First-principles data

Q: What does PBE0 give for Ag3PO4 [P-43n]?
A: The volume is 14 Å³ per atom.
Experiment gives it a volume of 13.68 Å³/atom (diffraction).

Q: What does RPBE give for Cu2Y [Imma]?
A: The lattice constant a is 4.327 Å, the lattice constant b is 6.963 Å and the lattice constant c is 7.464 Å.
Measurements on it find a = 4.308, b = 6.891, c = 7.303 Å (diffraction, on the paper's own axes).

Task: estimate the r2SCAN0 result for BaPd(IO3)4 [P1] (on the r2SCAN structure).
Answer: computed least direct gap 4.97 eV
Experiment gives it a band gap of 1.97 eV (UV-vis diffuse reflectance).

Task: estimate the r2SCAN0 result for CrAs [Pnma].
Answer: volume 17 Å³ per atom
In experiments on it, the volume is 15.57 Å³/atom (diffraction).

Task: estimate the LAK result for KInSe2 [C2/c].
Answer: volume 33 Å³ per atom
In experiments on it, the volume is 31.17 Å³/atom (diffraction).

Q: What does LAK give for AlB2-type LuB2 [P6/mmm]?
A: The formation energy is -0.7 eV per atom.

Task: estimate the r2SCAN+rVV10 result for α-VNaO3.
Answer: cohesive energy 5.44 eV per atom

Q: What does r2SCAN+rVV10 give for Pr3Ga3Ge2O10S3 [P-62c]?
A: The volume is 15 Å³ per atom.